First-principles data

Zn$_3$Cd$_4$BeTe$_8$ (space group #6), (100) biaxial strain, ε = +2%; DFT-LDA; volume: 30 Å³/atom
ordered Bi$_2$S$_{0.5}$Se$_{0.5}$Te$_2$ (space group #12), 8 GPa; GFN1-xTB (tight binding); volume: 25 Å³/atom
TiWS$_2$Te$_2$ (space group #187); optB88-vdW; volume: 23 Å³/atom
ordered Ga$_{0.6}$Al$_{0.4}$P$_{0.8}$As$_{0.2}$ (space group #8), uniaxial [001] strain of +3%; GGA-PBEsol; volume: 21 Å³/atom
SbAlPAs (space group #156); GGA-PBE; volume: 29 Å³/atom
Zr2TiVC4 (space group Pmmm), +1% uniaxial strain along [100]; SevenNet-l3i5 (machine-learned potential); volume: 12 Å³/atom
cubic perovskite NbKO$_3$, 6 GPa; PET-OMAD-S (machine-learned potential); volume: 12 Å³/atom [measured: NbKO3 (P4mm) at ambient pressure: volume = 12.98 Å³/atom (diffraction)]
L11 CuPt (space group #166), (0001) biaxial strain, ε = +1%; BLYP; volume: 15 Å³/atom
SbB$_5$P$_6$ (space group #189), 2 GPa; GFN1-xTB (tight binding); volume: 16 Å³/atom
CdSnO2 (space group I4mm); DFT-LDA; volume: 18 Å³/atom
RbGeBr$_2$I (space group #123); GGA-PBEsol; volume: 35 Å³/atom
zinc-blende GaN (space group #216); GGA-PBE; volume: 12 Å³/atom [measured: GaN (P63mc): volume = 11.52 Å³/atom (diffraction)]